[DFT (LDA)] Mg₂CaSb₂ (P3̄m1), -0.5% uniaxial strain along [11-20]: theoretical bandgap = 0.77 eV
[HSE06@PBE] GeSi2N4 (P21/m), -2% biaxial strain in the (001) plane: theoretical bandgap = 5.16 eV
[DFT-r2SCAN] Si₈GeCSn₆ (Cm): theoretical bandgap = 0.00 eV
[DFT-r2SCAN] V₂TiWSi₄ (Pmm2), -2.25% biaxial strain in the (100) plane: theoretical bandgap = 0.00 eV
[HSE06@PBE] Si₂GeO₆ (C2), +1.6% biaxial strain in the (010) plane: theoretical bandgap = 6.39 eV
[DFT (LDA)] NaCl-type lanthanum arsenide: theoretical bandgap = 0.00 eV
[HSEsol] TiSi2C3 (I-4m2), +1% biaxial strain in the (001) plane: theoretical bandgap = 1.62 eV
[HSE06@PBE] sodium magnesium fluoride (Pm3̄m): theoretical bandgap = 8.23 eV
[DFT-HSE06] La2GeBr2 (R-3m), on the lattice of La2GeI2: theoretical bandgap = 0.75 eV
[HSE06@PBE] GeSi11 (Cm): theoretical bandgap = 1.15 eV
[PW91] V3Se4S2, sheet, on the lattice of Sn3Se4S2: theoretical bandgap = 0.00 eV
[rev-vdW-DF2] 4H-gallium selenide: theoretical bandgap = 0.71 eV; vs experiment: GaSe (P63mc): band gap 2.3 eV (film, 3 layers, 77 K, scanning tunnelling spectroscopy)
[DFT-r2SCAN] CuLuNCl (P3m1): theoretical bandgap = 2.07 eV
[DFT (LDA)] Ni₇CoGe₄Si₄ (Pm), -2% biaxial strain in the (010) plane: theoretical bandgap = 0.00 eV
[DFT-r2SCAN] MoWTaP₃ (P3m1): theoretical bandgap = 0.00 eV
[DFT-r2SCAN] FeHfSr₂O₆ (Fm3̄m), -1.6% biaxial strain in the (001) plane: theoretical bandgap = 0.00 eV